Computed values

Formula; Symmetry; Method; Remark; Average volume per atom [A^3/atom]; experiment
monoclinic O2Zr; -; DFT (r2SCAN); -; 11.8; volume 11.74 Å³/atom (diffraction)
half-Heusler NiSnTi; F-43m; r2SCAN+D4; -; 17.0; volume 17.47 Å³/atom (diffraction)
tetragonal zircon BiVO4; I41/amd; hybrid DFT (HSE06); -; 14.3; volume 14.63 Å³/atom (diffraction)
baryte (BaO4S); -; PET-MAD (a learned potential that was trained on r2SCAN), at its own relaxed structure and not DFT's; -; 14.5; volume 14.44 Å³/atom (diffraction)
monoclinic F5Nb; C2/m; hybrid DFT (HSE06); it relaxed far from the starting structure; 19.2; volume 14.72 Å³/atom (diffraction)
cubic B6Gd; Pm-3m; PBEsol, at 300 K with vibrations, on the crystal relaxed again in that; -; 9.9; volume 9.93 Å³/atom (diffraction)
rhombohedral ClO3Rb; R3m; r2SCAN+D3; -; 16.8; volume 17.51 Å³/atom (diffraction)
tetragonal I4SeTl6; P4/mnc; LAK; -; 42.4; volume 37.04 Å³/atom (diffraction)